First-principles data

Within RPBE, an atomically thin sheet of BiSbSe2Te (uniaxial ε = +2% along the shortest lattice translation) is found to have an ionization potential (IP) of 5.27 eV.

Within PBEsol, Mn2FePtNi4 (space group Pmm2) (+3% equibiaxial strain in (010), other strain components zero) is found to have a mean nearest-neighbour (NN) spacing of 2.531 angstrom, a shortest bond length from Fe to its first coordination sphere of 2.504 angstrom and a maximum distance from Fe to its first-shell neighbors of 2.664 angstrom.

Within PBEsol, Rb2YTe2F (space group Cmmm) is found to have an average volume per atom of 32.5 Å³ per atom.

MoSeTe (space group P-6m2) (P-6m2 atomic arrangement with 7% mixed pairs) was studied in PET-OMat-S+D3(BJ) (machine-learned potential), where its formation energy equals -0.46 eV atom⁻¹.

Within PW91, Ca2NH (space group P-3m1) (sheared by +4.5% between the [11-20] and [1-100] axes) (remark: without LO-TO splitting) is found to have a highest optical phonon frequency at Γ of 756 cm-1.

MnFeAs (space group P4/nmm) was studied in PBE, where its average volume per atom equals 13.5 Å³ per atom. Measurements on it find a volume of 14.00 Å³/atom (diffraction).

Ti2CrN3 (space group Immm) ((001) biaxial strain, ε = -1.6%) was studied in PBEsol, where its magnetic moment equals 0.32 μ_B/atom.

Within PBE+U, EuCo4Ni5In2 (space group P4/mbm) is found to have an average volume per atom of 14.0 Å³ per atom.

Within PBEsol, Zr4S7Se (space group R3m) (remark: doubtful: the gap is so narrow that the bands may be inverted) is found to have a CBM effective mass of 0.25 m₀.

Within r2SCAN, zinc-blende ZnTe (ε_[110] = +3%, uniaxial) is found to have an average volume per atom of 28.7 Å³ per atom. When unstrained ZnTe (F-43m) is measured, the volume is 28.22 Å³/atom (diffraction).

ordered Si0.75Ge0.25O2 (space group C2/m) was studied in PBE+rVV10L, where its CBM effective mass equals 0.42 m₀.

Within PBE+D4, Ga2AlP3 (space group P3m1) ((0001) biaxial strain, ε = +1.2%) is found to have an average volume per atom of 20.5 Å³ per atom.

Within SCAN, ordered Mg0.25Zn0.75Se (space group Cm) is found to have a CBM effective mass of 0.14 m₀.

Within SevenNet-l3i5 (machine-learned potential), ZrNiP (space group P-62m) is found to have a bulk modulus K of 176 GPa.

Li5AuCl6 (space group C2/m) (in the Li5AgCl6 lattice) was studied in revPBE+D3 (remark: doubtful), where its harmonic mean of the directional hole effective masses equals 2.675 m₀.

Within SevenNet-l3i5 (machine-learned potential), Ga4PAsSb2 (space group P1) (P1 atomic arrangement with 58% mixed pairs) is found to have an average volume per atom of 25.6 Å³ per atom.